1. hexagonal CuGeY (P6₃mc, hexagonal), on the lattice of YAuGe: LDA density of electronic states g(E) within roughly 0.2 eV on either side of the Fermi level 0.160 states/eV per atom
2. tetragonal Au₂InNi (I-4m2, tetragonal), on the lattice of Au2AgIn: BLYP density of electronic states g(E) within roughly 0.2 eV on either side of the Fermi level 0.499 states/eV per atom, avg. Fermi velocity v_F 6.478 10⁵ m/s, highest spin moment of any atom 0.000 μB
3. hexagonal AsPtSr (P-6m2, hexagonal): BLYP density of electronic states g(E) within roughly 0.2 eV on either side of the Fermi level 0.493 states/eV per atom, avg. Fermi velocity v_F 5.893 10⁵ m/s
4. orthorhombic AlAs₃Ga₃N (Pmm2, orthorhombic): r2SCAN+rVV10 density of electronic states g(E) within roughly 0.2 eV on either side of the Fermi level 0.023 states/eV per atom
5. Ti2Sn (I4/mmm): r²SCAN density of electronic states g(E) within roughly 0.2 eV on either side of the Fermi level 1.083 states/eV per atom, avg. Fermi velocity v_F 1.882 10⁵ m/s
6. rhombohedral BaCuInZn (R3m, rhombohedral): r²SCAN density of electronic states g(E) within roughly 0.2 eV on either side of the Fermi level 0.674 states/eV per atom, avg. Fermi velocity v_F 4.237 10⁵ m/s, Drude plasma energy ħω_p averaged over directions 4.574 eV, in-plane Drude plasma frequency 5.145 eV, Drude ħω_p (c-axis component) 3.137 eV, ρ_0λ averaged over transport directions 15.78 10⁻¹⁶ Ω m²
7. InGa3NAs3 (Pm): GGA-PBEsol density of electronic states g(E) within roughly 0.2 eV on either side of the Fermi level 0.062 states/eV per atom
8. tetragonal AuRuZnZr (I-4m2, tetragonal): SCAN density of electronic states g(E) within roughly 0.2 eV on either side of the Fermi level 0.357 states/eV per atom, avg. Fermi velocity v_F 6.390 10⁵ m/s
9. trigonal OsV₂ (P-3m1, trigonal), on the lattice of Nb2Os: HSE06 density of electronic states g(E) within roughly 0.2 eV on either side of the Fermi level 0.340 states/eV per atom
10. rhombohedral AuMg₄Pd₂Rh (R-3m, rhombohedral), +2% uniaxial strain along [0001]: HSE06 density of electronic states g(E) within roughly 0.2 eV on either side of the Fermi level 0.366 states/eV per atom, energy difference ΔE with respect to the unstrained lattice 3.191 meV/atom, uniaxial normal stress (compression negative) 3.038 GPa
11. Pt3In (P63/mmc): HSE06 density of electronic states g(E) within roughly 0.2 eV on either side of the Fermi level 0.680 states/eV per atom
12. cubic MgRhRuZr (F-43m, cubic): rSCAN density of electronic states g(E) within roughly 0.2 eV on either side of the Fermi level 0.570 states/eV per atom, avg. Fermi velocity v_F 5.431 10⁵ m/s
13. orthorhombic GaMg₂Ru (Imm2, orthorhombic): HSE06 density of electronic states g(E) within roughly 0.2 eV on either side of the Fermi level 0.170 states/eV per atom, avg. Fermi velocity v_F 7.454 10⁵ m/s
14. tetragonal CoGaNi₂ (P4/mmm, tetragonal), -3% uniaxial strain along [001]: r2SCAN+rVV10 density of electronic states g(E) within roughly 0.2 eV on either side of the Fermi level 0.594 states/eV per atom, avg. Fermi velocity v_F 2.871 10⁵ m/s, spin polarization ratio near the Fermi energy -63.20 %, highest spin moment of any atom 1.790 μB, energy difference ΔE with respect to the unstrained lattice 4.372 meV/atom, uniaxial normal stress (compression negative) -3.873 GPa
15. hexagonal CuScSi (P6₃/mmc, hexagonal), +0.8% biaxial strain in the (0001) plane: GGA-PBEsol density of electronic states g(E) within roughly 0.2 eV on either side of the Fermi level 0.480 states/eV per atom, energy difference ΔE with respect to the unstrained lattice 1.553 meV/atom, ⟨σ_∥⟩ (tension positive) 2.081 GPa
16. cubic CNi₆Zn₂ (Fm-3m, cubic): GGA-PBEsol density of electronic states g(E) within roughly 0.2 eV on either side of the Fermi level 0.206 states/eV per atom, isotropic shear modulus μ (Hill approximation) 86.91 GPa, isotropic Young's modulus in the Voigt–Reuss–Hill (VRH) scheme 229.4 GPa, elastic modulus C11 294.8 GPa, elastic modulus C12 170.6 GPa, elastic modulus C44 108.9 GPa
17. Ta3Ir (Pm-3n): LDA density of electronic states g(E) within roughly 0.2 eV on either side of the Fermi level 0.457 states/eV per atom
18. trigonal HfMoSe₃Te (P3m1, trigonal): vdW-DF-cx density of electronic states g(E) within roughly 0.2 eV on either side of the Fermi level 0.364 states/eV per atom
19. hexagonal CuInSc (P6₃/mmc, hexagonal): r²SCAN density of electronic states g(E) within roughly 0.2 eV on either side of the Fermi level 0.637 states/eV per atom, isotropic shear modulus μ (Hill approximation) 46.31 GPa, isotropic Young's modulus in the Voigt–Reuss–Hill (VRH) scheme 118.2 GPa, elastic modulus C11 170.3 GPa, elastic modulus C12 80.26 GPa, elastic modulus C13 53.89 GPa
20. tetragonal LaNNiSi (P4/nmm, tetragonal): GGA-PBEsol density of electronic states g(E) within roughly 0.2 eV on either side of the Fermi level 0.490 states/eV per atom, isotropic shear modulus μ (Hill approximation) 71.00 GPa, isotropic Young's modulus in the Voigt–Reuss–Hill (VRH) scheme 184.1 GPa, elastic modulus C11 213.2 GPa, elastic modulus C12 107.7 GPa, elastic modulus C13 110.5 GPa
21. rhombohedral La₂PtTe (R-3m, rhombohedral): rMGGAC density of electronic states g(E) within roughly 0.2 eV on either side of the Fermi level 0.524 states/eV per atom, avg. Fermi velocity v_F 2.763 10⁵ m/s
22. cubic NO₃Sc₄ (Pm-3m, cubic): WC density of electronic states g(E) within roughly 0.2 eV on either side of the Fermi level 0.323 states/eV per atom
23. triclinic Mo₂W (P-1, triclinic), +3% biaxial strain in the (010) plane: optB88-vdW density of electronic states g(E) within roughly 0.2 eV on either side of the Fermi level 0.622 states/eV per atom
24. tetragonal S₄Ti₅ (I4/m, tetragonal): r2SCAN+rVV10 density of electronic states g(E) within roughly 0.2 eV on either side of the Fermi level 0.759 states/eV per atom
25. tetragonal BaInPdSi₂ (I4mm, tetragonal): HSE06 density of electronic states g(E) within roughly 0.2 eV on either side of the Fermi level 0.287 states/eV per atom
26. Sn4S5 (I4/m): GGA-PBEsol density of electronic states g(E) within roughly 0.2 eV on either side of the Fermi level 0.420 states/eV per atom, isotropic shear modulus μ (Hill approximation) 21.33 GPa, isotropic Young's modulus in the Voigt–Reuss–Hill (VRH) scheme 56.43 GPa, elastic modulus C11 95.68 GPa, elastic modulus C12 31.37 GPa, elastic modulus C13 28.56 GPa
27. Rh5Cu (P4/mmm): HSE06 density of electronic states g(E) within roughly 0.2 eV on either side of the Fermi level 0.872 states/eV per atom
28. molybdenum, +0.8% biaxial strain in the (111) plane: LDA density of electronic states g(E) within roughly 0.2 eV on either side of the Fermi level 0.626 states/eV per atom, avg. Fermi velocity v_F 8.069 10⁵ m/s, Drude plasma energy ħω_p averaged over directions 8.977 eV, in-plane Drude plasma frequency 8.986 eV, Drude ħω_p (c-axis component) 8.958 eV, ρ_0λ averaged over transport directions 5.731 10⁻¹⁶ Ω m²; vs observed: Mo (Im-3m): product of resistivity and mean free path = 6.2 10⁻¹⁶ Ω m² (film, 295 K, by Fuchs' model, Fuchs-Sondheimer fit of resistivity against thickness); unstrained Mo (Im-3m): plasma energy = 7.5 eV, plasma energy = 5.78 eV (from infrared Drude fit, optical), plasma energy = 7.2 eV (295 K, Drude fit)
29. cubic AgInPdSc (F-43m, cubic): HSE06 density of electronic states g(E) within roughly 0.2 eV on either side of the Fermi level 0.432 states/eV per atom, avg. Fermi velocity v_F 6.380 10⁵ m/s, isotropic shear modulus μ (Hill approximation) 36.18 GPa, isotropic Young's modulus in the Voigt–Reuss–Hill (VRH) scheme 97.66 GPa, elastic modulus C11 176.0 GPa, elastic modulus C12 50.59 GPa
30. tetragonal B₂Ni₂Ta (I4/mmm, tetragonal): HSE12+SOC density of electronic states g(E) within roughly 0.2 eV on either side of the Fermi level 0.334 states/eV per atom
31. monoclinic Br₃ClIr (Cc, monoclinic): GGA-PBEsol density of electronic states g(E) within roughly 0.2 eV on either side of the Fermi level 1.122 states/eV per atom, highest spin moment of any atom 0.000 μB
32. cubic GeMo₇ (Pm-3, cubic): HSE06 density of electronic states g(E) within roughly 0.2 eV on either side of the Fermi level 0.525 states/eV per atom